Simulation summary

1. chalcopyrite CuAlS2 in I-42d, (110) surface, 9.4 Å film: DFT-PBEsol (remark: doubtful: it includes the strain energy of another functional's geometry) E_surf 0.6 J/m2
2. SnHfO4, film, in (010) orientation,, film thickness ca. 10 Å, Miller indices {110} in the underlying tetragonal lattice, S substitution at the outermost O positions: DFT-PBEsol average nearest-neighbor distance 2.089 angstrom, thickness excluding van der Waals radii 10.67 angstrom, nearest-neighbour distance from a substitution site to the rest of the slab 2.398 angstrom
3. (11-20)-oriented WSiC2 surface in R3m, film thickness 6.2 Å: DFT-PBE average nearest-neighbor distance 1.888 angstrom, film thickness measured between the outermost atomic centers 4.903 angstrom, min. internuclear distance 1.810 angstrom
4. P2-CoNaO2, neutral sodium vacancy, 32-atom simulation cell: DFT-PBEsol average outward breathing displacement of the defect's nearest neighbours 0.044 angstrom, largest atomic shift in the host crystal 0.050 angstrom
5. Ti2N2ClBr, neutral Br-on-Cl antisite in a sheet, 24-atom cell: DFT-HSE06 (remark: doubtful) VBM depth below vacuum 6.9 eV
6. MnP2GeSe6, neutral selenium antisite on the phosphorus site in a sheet, 30-atom simulation cell: DFT-PBE total spin moment per cell 14 Bohr magnetons, largest on-site spin moment 4.300 Bohr magnetons
7. Al4Hf3C6 in R-3m, neutral Al-on-Hf antisite (site 2 of 2), 52-atom cell: DFT-PBEsol D(E) averaged from about 0.4 eV below to about 0.4 eV above E_F 0.154 states/eV per atom
8. hcp Cu: DFT-r2SCAN D(E) averaged from about 0.4 eV below to about 0.4 eV above E_F 0.302 states/eV per atom
9. (11-20)-oriented ZnMgSe2 surface in R3m, film thickness 12.4 Å: DFT-r2SCAN E_surf 0.5 J/m2
10. Si6C3SnGe2 in Cm: DFT-PBE calculated E_g 0.0 eV
11. WMoS2Se2 in Cm, sheet, 1 layer: r2SCAN+D3(BJ) CBM effective mass 0.42 m0
12. rhombohedral Sb in R-3m, neutral O interstitial, 32-atom cell, from the pure elements: MACE-MPA-0 (machine-learned potential) (remark: doubtful: it relaxed to a cell whose proportions differ from the given one's by over 8%) energy of formation -1.0 eV
13. Nb4Ta4CP7 in Imm2: DFT-PBE E_mix (ref. TaNbP2 and TaNbC2, both Pmm2) 58.06 meV per atom
14. FeTeS in Pmn21, (100) surface, 5.4 Å film: optB86b-vdW (remark: doubtful) work function φ 4.9 eV
15. (110)-oriented ZrHfO4 surface in I41/a, film thickness 3.6 Å: HSE06@PBE calculated direct band gap 5.649 eV
16. Al2AsSb in R3m, (11-20) surface, 8.5 Å film: DFT-PBE VBM depth below vacuum 5.1 eV
17. Cs2KRbS6 in Cm: SevenNet-l3i5 (machine-learned potential) V/N 34 Å3/atom
18. (10-10)-oriented h-MgO surface, film thickness 18.1 Å: DFT-PBEsol average nearest-neighbor distance 2.003 angstrom, film thickness measured between the outermost atomic centers 16.09 angstrom, min. internuclear distance 1.966 angstrom
19. NbTiSi2 in Immm: PET-MAD-S 1.6 (machine-learned potential) V/N 15 Å3/atom
20. scheelite-type ZnCaF4, neutral calcium vacancy, pure-element reservoirs, 24-atom supercell: DFT-PBE energy of formation 13.4 eV
21. (10-10)-oriented SnMg2S3 surface in P-3m1, film thickness 9.8 Å: optB86b-vdW calculated E_g 1.0 eV
22. WMoO4 in P-6m2, Sb substituting for W, 1 in 4: PBE+D3(BJ) (remark: doubtful) total spin moment per cell 0.200 Bohr magnetons, largest on-site spin moment 0.017 Bohr magnetons
23. BN in P-6m2, sheet, 2 layers: DFT-r2SCAN (remark: doubtful) electron affinity (EA) 1.1 eV; vs experiment: BN (cubic, F-43m): electron affinity = -0.3 eV
24. Al2In3ScN6 in P3m1, neutral aluminum antisite on the indium site (site 3 of 3), pure-element reservoirs, 36-atom supercell: MACE-MPA-0 (machine-learned potential) energy of formation -3.3 eV
25. AlGaIn4N6 in P3m1: HSE06@PBE calculated largest energy gap near the Fermi level 1.262 eV, calculated E_LUMO − E_HOMO 1.262 eV
26. Ge2MoCrTe6 in R3, nanosheet, layer count 2: PBE+D3(BJ) cleavage energy E_cl 0.5 J/m2
27. NbTa3S7Se in P3m1, neutral sulfur vacancy (site 7 of 7), pure-element reservoirs, 36-atom supercell: PET-OMat-S (machine-learned potential) (remark: doubtful: it includes the strain energy of another functional's geometry) energy of formation 2.7 eV
28. MgCdZnO3 in P3m1, Cl substituting for O (site 5 of 6), 1 in 18: SevenNet-0 (machine-learned potential) substitution energy E_sub 1.5 eV
29. (100)-oriented Ga2PAs surface in P-4m2, film thickness 17.7 Å: DFT-PBEsol VBM depth below vacuum 5.0 eV
30. (100)-oriented Ga3Zr surface in I4/mmm, film thickness 5.8 Å: DFT-PBEsol D(E) averaged from about 0.2 eV below to about 0.2 eV above E_F 0.656 states/eV per atom
31. (100)-oriented PdSeS surface in Pca21, film thickness 8.8 Å: DFT-r2SCAN calculated direct band gap 0.908 eV; vs experiment: bulk PdSeS (alloy, Pbca): band gap = 0.65 eV
32. Ti3NbSi4 in Pmmm: DFT-PBE V/N 15 Å3/atom